Calculated properties

With r2SCAN+D3(BJ), we obtain for orthorhombic SiSSe (Ima2, #46) ((010) biaxial strain, ε = +2%) a volume of 26.8 Å^3/atom.
With DFT-HSE06, we obtain for trigonal SrAg2Te2 (P-3m1, #164) a calculated energy band gap of 1.72 eV.
With r2SCAN+SOC, we obtain for tetragonal Ag5Al (P4/mmm, #123) (pressurized to 6 GPa) a volume of 16.1 Å^3/atom.
With DFT-HSE06, we obtain for tetragonal AgZr2Sn (I4/mmm, #139) a volume of 20.8 Å^3/atom.
With DFT-PBEsol, we obtain for tetragonal AgHg2InS4 (I-42m, #121) (remark: without LO-TO splitting) a top zone-centre optical mode of 298 1/cm.
With DFT-PBEsol, we obtain for tetragonal V2NiCu (P4/mmm, #123) an elastic stiffness constant C13 of 172.9 GPa, an elastic stiffness constant C33 of 269.8 GPa, an elastic stiffness constant C44 of 134.9 GPa, an isotropically averaged Drude plasma energy of 5.755 eV, a basal-plane Drude plasma energy ħω_p of 6.197 eV and an ω_p ∥ c of 4.750 eV.
Calculations on trigonal LaMnSbO6 (P312, #149) (-3% biaxial strain in (10-10), no Poisson relaxation) with mBJ yield a highest spin magnetic moment among all atomic sites of 2.554 μ_B.
With DFT-PBEsol, we obtain for orthorhombic NbTaAl (Imma, #74) (remark: without LO-TO splitting) a top zone-centre optical mode of 505 1/cm.
Calculations on tetragonal Rb2Ca2SbBi (P4mm, #99) with DFT-HSE06 yield a calculated energy band gap of 1.76 eV.
Calculations on orthorhombic Y2HfO5 (Cmcm, #63) (lattice parameters set to La2HfO5 values) with HSE06+BSE yield a real part of the complex refractive index at 589 nm with excitonic effects of 1.970.
Calculations on HfPdGe (F-43m) with DFT-PBEsol yield a compression modulus of 150 GPa.
Calculations on monoclinic Rb2NaInI4 (P2/m, #10) with DFT-PBEsol yield a compression modulus of 14 GPa.
Calculations on CdNiSnSe4 (I-4) (on the lattice of CdZnSnSe4) with DFT-PBEsol yield a net magnetic moment μ of 0.27 μB per atom.
Calculations on Mg2As2S4BrCl (Cm) (on the lattice of Mg2Sb2S4BrCl) with DFT-PBEsol (remark: without LO-TO splitting) yield a top zone-centre optical mode of 368 1/cm.
Calculations on L10 PtMn (+1.6% uniaxial deformation along [001], cell otherwise fixed) with rev-vdW-DF2 (remark: doubtful: the run may have ended in a false, metastable or unconverged electronic or spin state) yield a N(E) within ~0.4 eV of E_F of 0.565 states/eV per atom and a highest spin magnetic moment among all atomic sites of 3.631 μ_B. As measured, unstrained PtMn (P4/mmm) has an ordered moment of 4.3 μB (powder, for Mn, 295 K, neutron diffraction).
With N12, we obtain for cubic Ba3AsCl3 (Pm-3m, #221) a formation energy from the elements of -1.95 eV atom⁻¹.
With DFT-r2SCAN, we obtain for CaC2-II (C2/c) a lowest q = 0 optical phonon frequency ν_opt (minus sign if imaginary) of 95.38 1/cm.
With DFT-PBEsol, we obtain for rhombohedral HfNiSi4 (R-3m, #166) a calculated energy band gap of 0.00 eV.
With DFT-PBEsol, we obtain for trigonal MgZnTe2 (P3m1, #156) a formation energy from the elements of -0.58 eV atom⁻¹.
Calculations on hexagonal PtZn2Si (P63/mmc, #194) with PET-OMat-S (machine-learned potential) (remark: without LO-TO splitting) yield a top zone-centre optical mode of 330 1/cm.
Calculations on Ca3Zn5S5Se3 (P3m1) with DFT-PBEsol (remark: doubtful) yield an average high-frequency dielectric constant of 5.668 and a directionally averaged long-wavelength refractive index of 2.381.
Calculations on VWSe3Te (P3m1) (on the lattice of TaWSe3Te) with rVV10 yield a N(E) within ~0.2 eV of E_F of 0.183 states/eV per atom, an electron spin polarization in an energy window around E_F of -56.81 % and a highest spin magnetic moment among all atomic sites of 0.896 μ_B.
With GFN1-xTB (tight binding), we obtain for Ti3SeS (Cmcm) a lowest q = 0 optical phonon frequency ν_opt (minus sign if imaginary) of 30.62 1/cm.
Calculations on orthorhombic V5Al (Cmmm, #65) with DFT-PBEsol yield a volume of 13.3 Å^3/atom.